1. Sc2MnTeO8 in Cmmm, neutral Sc-site vacancy, periodic cell with 24 atoms: HSE06 (remark: doubtful) theoretical widest gap near the Fermi level 0.564 eV
2. Li2LaYTe4 in P2/m, neutral antisite Li on the Y sublattice, periodic cell with 32 atoms: r2SCANh (remark: doubtful: a hybrid seldom loses a moment, so this one has probably kept a false state from its start) theoretical widest gap near the Fermi level 1.757 eV, theoretical gap between filled and empty levels 0.000 eV, net spin moment of the cell 0.000 μB, largest spin moment on one atom 0.000 μB
3. BaHfV2O8 in P-3m1, W at the vanadium position, substituted fraction x = 1/6: HSE06 (remark: doubtful: a hybrid seldom loses a moment, so this one has probably kept a false state from its start) theoretical widest gap near the Fermi level 4.698 eV, theoretical gap between filled and empty levels 0.000 eV, net spin moment of the cell 0.000 μB, largest spin moment on one atom 0.000 μB
4. In2PAs in P3m1, Sb at the P position (site 3 of 4), substituted fraction x = 1/12: DD-r2SCANH theoretical widest gap near the Fermi level 0.856 eV, theoretical gap between filled and empty levels 0.856 eV
5. CdIn2SnO6 in R3: DSH theoretical widest gap near the Fermi level 3.578 eV, theoretical gap between filled and empty levels 3.578 eV
6. Mg3N2 in P6_3/mmc, P at the N position (6-fold site), substituted fraction x = 1/28: r2SCAN+rVV10 theoretical widest gap near the Fermi level 1.926 eV, theoretical gap between filled and empty levels 1.926 eV [observed: undoped Mg3N2 (anti-bixbyite, Ia-3): band gap 2.8 eV]
7. α-cristobalite GeO2 in P41212, neutral Ge vacancy, 24-atom cell: optB88-vdW (remark: doubtful) theoretical widest gap near the Fermi level 1.387 eV [observed: undoped GeO2 (rutile, P42/mnm): band gap 4.68 eV (10 K, optical absorption)]
8. InGaO3 II, Pb at the In position, dopant: Pb, 25%: r2SCAN theoretical widest gap near the Fermi level 0.662 eV, theoretical gap between filled and empty levels 0.000 eV [observed: undoped InGaO3 (β-Ga2O3 type, C2/m): band gap 3.3 eV (approximate)]
9. Zn6SSe5 in Pmm2: B1WC theoretical widest gap near the Fermi level 2.439 eV, theoretical gap between filled and empty levels 2.439 eV
10. delafossite YCuO2 in R-3m: evGW@r2SCAN theoretical widest gap near the Fermi level 4.288 eV, theoretical gap between filled and empty levels 4.288 eV [observed: YCuO2 (phase not stated): optical gap 3.5 eV]
11. MgB4 in Pnma: r2SCAN+D3(BJ)-ATM theoretical widest gap near the Fermi level 0.448 eV, theoretical gap between filled and empty levels 0.448 eV
12. SrPb2Ti3O9 in Pm, Sn substituting for Ti (site 2 of 3), 1 in 6: DD-RSH-CAM theoretical widest gap near the Fermi level 4.341 eV, theoretical gap between filled and empty levels 4.341 eV